Simulation summary

crystal & symmetry & method & volume [Å3/atom] & lab value \\
\hline
lead zirconium titanium oxide (Pb2ZrTiO6) & Imm2 & PBEsol & 13.3 & - \\
AuCu3-type Sn3Th & Pm-3m & PBEsol & 25.7 & volume 26.31 Å³/atom (diffraction) \\